First-principles data

HSE predicts that the sodium fluoride NaF (space group P6$_{3}$/mmc, #194) has a bulk modulus in HSE06 of 49 GPa, a shear modulus in HSE06 of 30 GPa and a Young's modulus in HSE06 of 74 GPa. As measured, NaF (Fm-3m) has a bulk modulus of 46.5 GPa (ultrasonic). As measured, NaF (NaCl structure, Fm-3m) has a Young's modulus of 76.99 GPa (polycrystal, 298 K, Voigt-Reuss-Hill average of single-crystal constants, from single-crystal elastic constants). As measured, NaF (cubic, Fm-3m) has a shear modulus of 31 GPa (polycrystal, 293 K).
HSE (33% exact exchange) defect energies in mass action gives AlSb with 10% AlAs, doped with 10^19.78 cm⁻³ Si and 10^19.5 cm⁻³ Te, grown at 900 °C with anion share 0 a log10 of the holes per cm³ of 19.41, a log10 of the solubility per cm³ of 19.62 and a supersaturation of 0.139 eV.
HSE predicts that the lithium silver telluride Li$_{3}$AgTe$_{2}$ (space group Ia$\bar{3}$, #206) has a calculated least direct gap of 2.64 eV.
r²SCAN predicts that a H interstitial defect in osmium iridium boride Os$_{3}$IrB$_{4}$ (space group Amm2, #38) has a binding energy of one added H atom of -1.42 eV, a volume that one added H atom takes up of 3.3 Å³ and a change of the cell's net moment with one H atom added of 0.00 μB.
r2SCAN Berry phase and orbital centroids gives hBN with C on B(0,-1) B(0,0) N(0,-1) N(0,1) at (+1, +1)% strain a Stark dipole of 21.5 D.
DD-r2SCANH with spin-orbit coupling predicts that the lithium barium strontium antimonide Li$_{2}$BaSrSb$_{2}$ (space group Pmn2$_{1}$, #31) has an excess of the least direct gap over the band gap by DD-r2SCANH of 0.00 eV.
r2SCAN+rVV10 predicts that Rb2PdAs2 (space group Cmcm) has a volume of 30.0 Å³/atom.
HSE predicts that the actinium nitride AcN (space group P6$_{3}$mc, #186) has a calculated least direct gap of 1.51 eV.
GGA-PBEsol gives the V-Sn compound VSn$_{2}$ (space group Fddd, #70) a formation energy of -0.11 eV/atom.
r2SCAN+rVV10 predicts that ZrPSe (space group P4/nmm, #129) has a density of 5.69 g/cm³, a cohesive energy of 5.40 eV/atom and a states at Fermi level of 0.239 per eV per atom.
r²SCAN gives Cs$_{3}$Cd$_{2}$Cl$_{2}$F$_{5}$ (space group I4/mmm, #139) a hole self-trapping energy of 0.70 eV and a depth of the self-trapped hole's level of 1.80 eV.
r²SCAN predicts that Mg$_{3}$(BO$_{3}$)$_{2}$ (space group Pnnm, #58) has a magnetic moment of 0.00 μB/atom.
GGA-PBE gives CuSbS$_{2}$ (space group C2/m, #12) a volume of 21.9 Å³/atom. Measurements on CuSbS2 (Pnma) find a volume of 20.69 Å³/atom (diffraction).
GGA-PBEsol gives the GaInAs$_{2}$ structure under an imposed strain of +1.5% an energy above the binaries of 20.0 meV per atom.
r²SCAN predicts that Ti(SO$_{3}$)(SO$_{4}$) (space group R3, #146) has a volume of 14.2 Å³/atom.
r²SCAN predicts that D023 HfAl$_{3}$ has a volume of 16.9 Å³/atom.